Simulation summary

Compound	Space group	Case	Functional	Remark	Result	expt.
In3GaAl2N6	P3m1	-	DFT-PBEsol	-	θ_D from elastic constants 493.3 K	-
NaSbTe2	R-3m, No. 166	+3.6% uniaxial strain along [0001], other dimensions held	DFT-PBEsol	-	calculated E_gap 0.7 eV	unstrained NaSbTe2 (alloy, Fm-3m): band gap 0.47 eV
Co2Ni3Si10	I4/mmm, No. 139	-	GFN1-xTB (tight binding)	-	softest optical mode frequency at q = 0 (negative if unstable) -64.79 cm^-1	-
Sr2HfTiO6	P4/mcc, No. 124	-	DFT-PBEsol	-	theoretical density 6.536 g/cc; average nearest-neighbor distance 2.103 angstrom; lattice constant a 5.590 angstrom; cell length c 8.092 angstrom	-
NbSeS	-	ultrathin sheet	r2SCAN+SOC	doubtful	WF 5.8 eV	-
NaLiGa2Se4	C2221	-	DFT-PBEsol	-	cell volume per atom 25 Å³ per atom	-
CsH2SbO4	P2_1, No. 4	-1.5% biaxial strain in the (001) plane	revPBE	-	conduction-band effective mass 0.73 m₀	-
MgZnNI	R3m, No. 160	at 4 GPa	MACE-MPA-0 (machine-learned potential)	-	cell volume per atom 17 Å³ per atom	-
La2IrIn8	P4/mmm, No. 123	-	vdW-DF-cx	-	density of states N(E) averaged over approximately E_F ± 0.4 eV 0.399 states/eV per atom	-
BaVO2S	Pmm2, No. 25	no spin	DFT-PBEsol	-	lattice constant a 3.737 angstrom; lattice parameter b 4.490 angstrom; cell length c 5.015 angstrom; theoretical density 4.979 g/cc; average nearest-neighbor distance 2.119 angstrom	-
tungsten disulfide (WS2)	-	ultrathin sheet, +0.75% biaxial strain in its plane	DFT-PBEsol	-	average nearest-neighbor distance 2.404 angstrom; thickness d from the bottommost to the topmost atom 3.120 angstrom; d_min(W–first shell) 2.404 angstrom; longest W bond length in the first coordination shell 2.404 angstrom	-
SiAl5	C2/m, No. 12	on the lattice of GaAl5	DFT-PBEsol	-	average nearest-neighbor distance 2.786 angstrom; average distance from the Si site to its 12 nearest neighbors 2.840 angstrom	-
Mg14AgSb	P-6m2, No. 187	-	DFT-r2SCAN	-	theoretical density 2.718 g/cc; average nearest-neighbor distance 3.091 angstrom; average distance from the Ag site to its 12 nearest neighbors 3.103 angstrom	-
lanthanum niobate (LaNbO4)	Cmmm, No. 65	-	SCAN	-	conduction-band effective mass 0.81 m₀	-
Pd3Ni3GeSi2	P-6, No. 174	-	SCAN	-	calculated E_gap 0.0 eV	-
Li2BiSbO6	P4/m, No. 83	at 6 GPa	PET-OMAD-S (machine-learned potential)	-	cell volume per atom 12 Å³ per atom	-
In8P3As5	Pm, No. 6	-	DFT-HSE06	-	calculated minimum direct energy gap 0.719 eV	-
Zr4C3N	R-3m, No. 166	on the lattice of Ti4C3N	WC	-	density of states N(E) averaged over approximately E_F ± 0.2 eV 0.161 states/eV per atom	-
GeSiO4	Cc, No. 9	on the lattice of SnSiO4	DFT-PBEsol	doubtful	harmonic average of the effective mass of holes over crystal directions 4.661 m₀	-
wurtzite zinc telluride	P6_3mc, No. 186	started as wurtzite	DFT-PBEsol	-	theoretical density 5.731 g/cc; average nearest-neighbor distance 2.627 angstrom; lattice constant a 4.281 angstrom; cell length c 7.047 angstrom; smallest separation between any zinc atom and another atom 2.627 angstrom	a = 4.31, c = 7.09 Å (hexagonal high-temperature form, high-temperature form, above 430 C); ZnTe (cubic, F-43m): density 5.636 g/cm³ (single crystal, 298 K)
half-Heusler MgAuSn	F-43m, No. 216	at 3 GPa	DFT-PBE	-	cell volume per atom 22 Å³ per atom	MgAuSn (F-43m) at ambient pressure: volume 21.95 Å³/atom (diffraction)
Ir2GeSi	Pmn2_1, No. 31	-3% uniaxial strain along [100]	DFT-PBEsol	-	cell volume per atom 15 Å³ per atom	-
GeSi3C4	R3m, No. 160	-	PET-MAD-S 1.6 (machine-learned potential)	-	cell volume per atom 11 Å³ per atom	-
isoferroplatinum (Pt3Fe)	-	-	MACE-MPA-0 (machine-learned potential)	not the ground state	cell volume per atom 15 Å³ per atom	volume 14.42 Å³/atom (diffraction)
WMoN2	P-3m1	-	DFT-PBE	doubtful: it includes the strain energy of another functional's geometry	energy relative to the Cm ordering 12.82 meV atom⁻¹	-
RbKAl2H8	Cmmm, No. 65	-	DFT-PBEsol	without LO-TO splitting	top zone-centre optical mode 1760 cm^-1	-
TaTi2C3	Immm, No. 71	-	DFT-PBE	-	lattice constant a 3.103 angstrom; lattice parameter b 4.392 angstrom; cell length c 9.303 angstrom; theoretical density 8.192 g/cc; average nearest-neighbor distance 2.182 angstrom	-
HfSnSi2O8	Pm	+1% biaxial strain in the (001) plane	AM05	-	harmonic average of the effective mass of holes over crystal directions 1.646 m₀	-
AuCuSn2	Imm2	+3% biaxial strain in the (100) plane, other dimensions held	DFT-PBE	-	average nearest-neighbor distance 2.752 angstrom; d_min(Au–first shell) 2.752 angstrom; longest Au bond length in the first coordination shell 2.980 angstrom	-
BaSrF2Cl2	Imma, No. 74	+0.5% uniaxial strain along [010]	DFT-PBEsol	-	calculated minimum direct energy gap 5.527 eV	-
Mo3S4Se2	-	ultrathin sheet, +0.5% biaxial strain in its plane	DFT-r2SCAN	doubtful	electron affinity χ 4.6 eV	-
Y2ScInN4	R3m, No. 160	at 16 GPa	DFT-PBEsol	-	lattice constant a 3.271 angstrom; cell length c 31.39 angstrom; theoretical density 6.741 g/cc; average nearest-neighbor distance 2.277 angstrom; d_min(Y–first shell) 2.313 angstrom; longest Y bond length in the first coordination shell 2.354 angstrom	-